DFT results

Within DFT (PBEsol), InB2Sb2As [Imm2] is found to have a Hill shear modulus of 54.75 GPa, an E_VRH of 134.9 GPa, a Poisson's ratio ν_H in the Hill approximation of 0.232, a Vickers hardness (empirical model) of 8.267 GPa, a polycrystalline longitudinal sound velocity of 5.085 km s⁻¹ and a S-wave velocity of the polycrystalline material of 3.004 km s⁻¹.
Within DFT (PBEsol), an isolated sheet of chromium(III) oxychloride is found to have an ionization energy of 5.53 eV.
ordered Sn0.0625Si0.4375Ge0.5 [Pm] (under biaxial strain of -1% in the (100) plane) was studied in PET-OMat-S (machine-learned potential), where its strain energy per atom equals 2.218 meV per atom and its mean in-plane stress (negative in compression) equals -1.518 GPa.
ordered Si0.5Ge0.5 [Imm2] was studied in DFT (PBE), where its Hill shear modulus equals 55.17 GPa, its E_VRH equals 132.7 GPa, its Poisson's ratio ν_H in the Hill approximation equals 0.202, its Vickers hardness (empirical model) equals 8.330 GPa and its polycrystalline longitudinal sound velocity equals 6.231 km s⁻¹.
Co4Mn3WP4 [Pm] was studied in r2SCAN meta-GGA, where its total magnetic moment per atom equals 0.91 Bohr magnetons per atom.
Within DFT (PBEsol), VFeMg2O6 [P4/mmm] is found to have a density of 4.163 g/cm3, a mean nearest-neighbor separation of 1.956 angstrom, an a-axis lattice constant of 3.703 angstrom, a unit cell dimension c of 7.311 angstrom and a Mg-site bond length averaged over the 12 nearest neighbours of 2.616 angstrom.
MgNaP [P6_3mc] (under biaxial strain of +1.5% in the (0001) plane) was studied in DFT (PBE), where its theoretical minimum direct band gap equals 0.983 eV.
Within PBE+D3(BJ), Sn5S9Se [P3m1] is found to have an orientationally averaged effective hole mass (harmonic average) of 0.532 mₑ.
Nb3ZrC4 [R-3m] (under biaxial strain of +1% in the (0001) plane) was studied in DFT (PBEsol), where its theoretical band gap equals 0.00 eV.
Within DFT (PBEsol), GeSi3O8 [C2/m] is found to have an orientationally averaged effective hole mass (harmonic average) of 1.276 mₑ.
Within DFT (PBE), BiPb [C2/m] (under biaxial strain of -1.6% in the (001) plane) (remark: doubtful) is found to have a strain energy per atom of 0.038 meV per atom.
NbTa2N3 [P3] was studied in r2SCAN meta-GGA, where its D(E) averaged from about 0.4 eV below to about 0.4 eV above E_F equals 0.097 states/eV per atom.
Within DFT (PBE), rock-salt magnesium telluride is found to have a V/N of 27.5 Å³ per atom. As measured, MgTe (P63mc) has a volume of 32.42 Å³/atom (diffraction).
TaWMoP3 [P3m1] (+4.5% uniaxial strain along [0001]) was studied in DFT-LDA, where its strain energy per atom equals 31.37 meV per atom and its applied uniaxial stress (σ > 0 for tension) equals 15.47 GPa.
Within HSE06 hybrid DFT, WZ indium arsenide (at p = 1 GPa) is found to have a theoretical minimum direct band gap of 0.290 eV. In experiments on InAs (wurtzite, P63mc), the band gap is 0.44 eV (nanostructure, 300 K, polarized photocurrent spectroscopy).
Within PET-OMat-S (machine-learned potential), LuMnNi4In2 [R-3m] is found to have a V/N of 15.2 Å³ per atom.
ruthenium monosilicide [Fm-3m] (at p = 4.5 GPa) was studied in DFT-LDA (remark: doubtful: it includes the strain energy of another functional's geometry), where its H − H(P213) equals 719.7 meV per atom.
WGeSi2O8 [C2/m] was studied in PET-MAD-S 1.6 (machine-learned potential), where its Hill shear modulus equals 146.7 GPa and its E_VRH equals 369.8 GPa.
Within SevenNet-l3i5 (machine-learned potential), Ni3PtGeSi3 [Pm] (remark: without LO-TO splitting) is found to have a maximum zone-center phonon frequency (no LO-TO splitting) of 387 cm-1.
Within DFT (PBE), NbBiLi2O6 [R-3] is found to have a theoretical band gap of 1.30 eV.
Sn2HfPb3O9 [Cmmm] was studied in BLYP, where its V/N equals 15.0 Å³ per atom.
Sn4MgBa3O12 [Pmm2] was studied in DFT (PBE), where its theoretical minimum direct band gap equals 1.373 eV.
Sn2InCo [P-6m2] was studied in r2SCAN meta-GGA, where its formation energy equals 0.12 eV per atom.
Within PBE+D4, LiAuSe2 [C2/c] is found to have a theoretical band gap of 0.00 eV.